Task: estimate the optB86b-vdW result for Sc$_4$RuCu$_2$Ga (R$\bar{3}$m).
Answer: DOS near E$_F$ (about ±0.4 eV) 0.620 states/eV per atom

Task: estimate the DFT (PBEsol) result for Ru$_2$Ir$_3$Co$_2$ (C2/m).
Answer: DOS near E$_F$ (about ±0.2 eV) 1.183 states/eV per atom, spin polarization around the Fermi energy -0.22 %, Hill-averaged shear modulus G$_H$ 197.0 GPa, E$_{VRH}$ 487.6 GPa, largest on-site spin moment 1.053 Bohr magnetons and Voigt-Reuss-Hill Poisson ratio ν$_{VRH}$ 0.238

Task: estimate the PET-OMat-S (machine-learned potential) result for a neutral Ru monovacancy (V$_{\mathrm{Ru}}$) in RuPtO$_4$ (I4$_1$md) (24-atom cell, from the pure elements).
Answer: formation energy E$_f$ 3.9 eV

Task: estimate the MGGAC result for PtNiC6N6 (Fm-3m).
Answer: largest on-site spin moment 1.732 Bohr magnetons

Q: What does DFT (PBEsol) give for a Co-on-Zn substitution (Co$_{\mathrm{Zn}}$) (site 2 of 3) in α-zinc phosphide (1 in 24) (remark: doubtful: the moment doesn't fit the electron count, so bands are partly filled on this k-mesh)?
A: The total magnetization of the cell is 1.889 Bohr magnetons and the largest on-site spin moment is 1.220 Bohr magnetons.

Q: What does r2SCAN meta-GGA give for a P-on-As substitution (P$_{\mathrm{As}}$) (next to 2 Al and 2 B) in Al$_3$B$_2$As$_5$ (Cm) (1 in 25)?
A: The lattice constant a is 6.576 Å, the unit-cell parameter b is 18.69 Å, the c-axis length is 3.716 Å, the average nearest-neighbor distance at the 4-coordinate dopant site is 2.241 Å and the ΔV/V (per-atom volumes) is -0.455 %.

Q: What does DFT (PBEsol) give for the (11-20) surface of Y2CN2O2 (P-3m1) (3.7 Å film)?
A: The ionization energy is 5.3 eV.

Q: What does r2SCAN+SOC give for a Si-on-Ga substitution (Si$_{\mathrm{Ga}}$) in Hf$_2$GaC (R3m) (1 in 7) (remark: doubtful: it includes the strain energy of another functional's geometry)?
A: The substitution energy E$_{sub}$ is 0.0 eV.

Task: estimate the r2SCAN-L result for a neutral Ge-on-Se antisite (Ge$_{\mathrm{Se}}$) (3-fold site) in Pd$_4$GeSe$_8$ (I$\bar{4}$m2) (26-atom cell, from the pure elements) (remark: doubtful: it includes the strain energy of another functional's geometry).
Answer: formation energy E$_f$ 0.1 eV

Task: estimate the HSE06 hybrid DFT result for a P-on-As substitution (P$_{\mathrm{As}}$) in K$_3$BAs$_2$ (C2/c) (1 in 8).
Answer: lattice constant a 9.692 Å, unit-cell parameter b 9.104 Å, c-axis length 9.108 Å, avg. dopant–NN distance 1.763 Å and ΔV/V (per-atom volumes) -0.850 %

Q: What does r2SCAN-L give for Ti$_2$Co$_3$Ir (R$\bar{3}$m) (remark: doubtful: it includes the strain energy of another functional's geometry)?
A: The ΔE$_f$ is -0.3 eV per atom.

Q: What does CAM-B3LYP give for barium iron niobate (Fm$\bar{3}$m) (remark: not the ground state)?
A: The computed maximum gap around the Fermi energy is 5.712 eV, the computed HOMO-LUMO energy gap ΔE$_{HL}$ is 5.712 eV and the largest on-site spin moment is 4.220 Bohr magnetons.

Task: estimate the HSE06 hybrid DFT result for a Si-on-P substitution (Si$_{\mathrm{P}}$) (site 1 of 2) in In$_6$P$_2$As$_3$Sb (P1) (1 in 4) (remark: doubtful: it includes the strain energy of another functional's geometry).
Answer: substitution energy E$_{sub}$ 1.6 eV

Task: estimate the HSE03 result for the (11-20) surface of IrCo2Ni (P-6m2) (5.2 Å film).
Answer: vacuum work function 4.4 eV

Task: estimate the r2SCAN meta-GGA result for a neutral Ca monovacancy (V$_{\mathrm{Ca}}$) (12-fold site) in Ca$_3$Pt$_2$Rh$_2$Ge$_4$ (Immm) (33-atom cell).
Answer: DOS near E$_F$ (about ±0.4 eV) 0.382 states/eV per atom

Q: What does r2SCAN meta-GGA give for a neutral Pt monovacancy (V$_{\mathrm{Pt}}$) (site 1 of 5) in Mg$_3$Pt$_{12}$Bi (P4/mmm) (32-atom cell)?
A: The DOS near E$_F$ (about ±0.4 eV) is 0.663 states/eV per atom.

Task: estimate the r2SCAN+rVV10 result for a Mo-on-vanadium substitution (Mo$_{\mathrm{V}}$) in MgVO$_3$ (Cmcm) (1 in 6).
Answer: total magnetization of the cell 5 Bohr magnetons and largest on-site spin moment 0.804 Bohr magnetons

Q: What does BEEF-vdW give for LaYIrGa(010) (Amm2) (8.3 Å film)?
A: The computed band gap E$_g$ is 0.0 eV.

Task: estimate the BEEF-vdW result for a Sn-on-As substitution (Sn$_{\mathrm{As}}$) (site 4 of 4) in In$_2$Ga$_3$AlAs$_6$ (Pmm2) (1 in 12) (remark: doubtful: it includes the strain energy of another functional's geometry).
Answer: substitution energy E$_{sub}$ 1.3 eV

Task: estimate the MACE-MPA-0 (machine-learned potential) result for a Li-on-Na substitution (Li$_{\mathrm{Na}}$) in sodium carbide (Immm) (1 in 16).
Answer: substitution energy E$_{sub}$ -0.3 eV

Q: What does optPBE-vdW give for Ge substituting for In in BaMgPt2In (I-4m2) (1 in 5)?
A: The DOS near E$_F$ (about ±0.4 eV) is 0.482 states/eV per atom.

Q: What does DFT (PBEsol) give for HfNH(110) (F$\bar{4}$3m) (5.2 Å film)?
A: The ionization energy is 4.6 eV.

Task: estimate the DFT (PBEsol) result for Ru$_5$Ir$_6$Co(001) (Immm) (11.3 Å film).
Answer: DOS near E$_F$ (about ±0.2 eV) 1.272 states/eV per atom, spin polarization around the Fermi energy -4.20 % and largest on-site spin moment 0.601 Bohr magnetons

Task: estimate the vdW-DF3-opt1 result for the (010) surface of CsRb2LaF6 (C2/m) (10.5 Å film).
Answer: CBM depth below vacuum 2.3 eV

Task: estimate the PET-OMat-S (machine-learned potential) result for V$_4$Fe$_5$Ga(110) (P4/mmm) (4.0 Å film).
Answer: surface energy 2.2 J/m2

Task: estimate the r2SCAN meta-GGA result for Zr$_3$NbPd$_2$(110) (P4/mmm) (9.5 Å film).
Answer: mean NN distance 2.757 Å, height difference between the highest and lowest nuclei in the film 7.543 Å and shortest interatomic contact 2.717 Å

Q: What does OFR2 give for Hf$_2$Zr$_2$C$_2$SO (P2/m) (remark: doubtful: it includes the strain energy of another functional's geometry)?
A: The ΔE$_{mix}$ vs. R$\bar{3}$m Zr$_4$C$_2$SO and R$\bar{3}$m Hf$_4$C$_2$SO is 2.931 meV/atom.

Task: estimate the HSE06 hybrid DFT result for D024 TiPt$_3$(0001) (P6$_3$/mmc) (4.5 Å film).
Answer: vacuum work function 5.5 eV
In experiments on TiPt3 (Pm-3m), the work function is 5.02 eV (single crystal, (111) face, ultraviolet photoelectron spectroscopy).

Task: estimate the MACE-MPA-0 (machine-learned potential) result for Zr$_4$CuAu$_3$AlGa$_3$ (R3m).
Answer: polycrystalline transverse sound velocity 2.086 km s⁻¹ and elastic-constant Debye temperature T$_D$ 255.5 K

Task: estimate the DFT (PBEsol) result for tin carbide(11$\bar{2}$0) (R$\bar{3}$m) (5.3 Å film).
Answer: DOS near E$_F$ (about ±0.2 eV) 0.399 states/eV per atom

Q: What does PET-OMat-S (machine-learned potential) give for chalcopyrite CuInSe2 (I-42d)?
A: The Hill-averaged shear modulus G$_H$ is 20.42 GPa, the E$_{VRH}$ is 54.39 GPa, the single-crystal elastic constant C11 is 69.05 GPa, the single-crystal elastic constant C12 is 45.40 GPa, the single-crystal elastic constant C13 is 46.18 GPa and the single-crystal elastic constant C33 is 70.52 GPa.
As measured, it has a shear modulus of 21.81 GPa (polycrystal, 295 K, from pulse-echo speeds of sound) and a Young's modulus of 68.8 GPa (chalcopyrite, ultrasound).

Q: What does TM give for WMoS$_2$Te$_2$ (Pm)?
A: The orientationally averaged effective hole mass (harmonic average) is 1.177 m_0.